1. trigonal Cd$_{5}$PbS$_{5}$Se (P3m1, No. 156), at a pressure of 0.5 GPa: PBEsol0 computed band gap 2.26 eV
2. monoclinic SbSc$_{3}$SeTe$_{5}$ (Cm, No. 8): DFT-PBEsol formation energy per atom -0.95 eV/atom
3. cubic Al$_{3}$Ni$_{4}$Ti (Im$\bar{3}$m, No. 229), at the lattice parameters of Ni$_{4}$Al$_{3}$Sn: DFT-PBEsol avg. NN distance r$_{NN}$ 2.542 Å, average distance from the Ti site to its 8 nearest neighbors 2.542 Å
4. rhombohedral C$_{7}$GeSi$_{6}$ (R3m, No. 160): DFT-r2SCAN computed band gap 2.03 eV
5. monoclinic Cu$_{2}$LaO$_{4}$Sc (C2/m, No. 12): SevenNet-0 (machine-learned potential) volume per atom 15.6 Å³ per atom
6. cubic AgCdMg$_{2}$ (Fm$\bar{3}$m, No. 225), at a pressure of 8 GPa: WC (remark: without LO-TO splitting) ω$_{max}$(Γ) 283 cm⁻¹
7. orthorhombic Hg$_{7}$SSe$_{6}$ (Imm2, No. 44): PBE+D3(BJ) volume per atom 29.2 Å³ per atom
8. P-aurous bromide: PBE+D3(BJ) (remark: without LO-TO splitting) ω$_{max}$(Γ) 240 cm⁻¹
9. hexagonal AlBBaF$_{2}$O$_{3}$ (P$\bar{6}$2c, No. 190), under uniaxial strain of -0.75% in the [0001] direction: DFT-r2SCAN lattice constant a 4.894 Å, lattice constant c 9.276 Å, density ρ 4.506 g/cc, avg. NN distance r$_{NN}$ 1.728 Å, minimum first-shell coordination distance d$_{min}$ of O 1.374 Å, longest O bond length in the first coordination shell 1.374 Å; vs observed: unstrained AlBBaF2O3 (P-62c): a = 4.888, c = 9.403 Å (single crystal, 296 K, single-crystal X-ray diffraction)
10. GaAlP2 (P3m1), +0.5% uniaxial strain along [0001]: GFN1-xTB (tight binding) volume per atom 22.0 Å³ per atom
11. cubic O$_{4}$SiSn (F$\bar{4}$3m, No. 216): DFT (LDA) (remark: without LO-TO splitting) ω$_{max}$(Γ) 1085 cm⁻¹
12. tetragonal MoO$_{8}$Pb$_{2}$W (I$\bar{4}$, No. 82), (100) biaxial strain, ε = -1.5%: optB88-vdW computed E$_{g}$ (direct) 2.945 eV
13. ZnSnO2 (P4mm): revPBE computed E$_{g}$ (direct) 1.842 eV
14. trigonal AlInSb$_{2}$ (P3m1, No. 156): DFT-PBE volume per atom 33.4 Å³ per atom
15. monoclinic Hf$_{3}$N$_{5}$Zr$_{2}$ (C2/m, No. 12): SevenNet-0 (machine-learned potential) B$_{0}$ 270 GPa
16. monoclinic AsHgSe$_{3}$ (C2/m, No. 12): vdW-DF-cx (remark: doubtful) volume per atom 25.8 Å³ per atom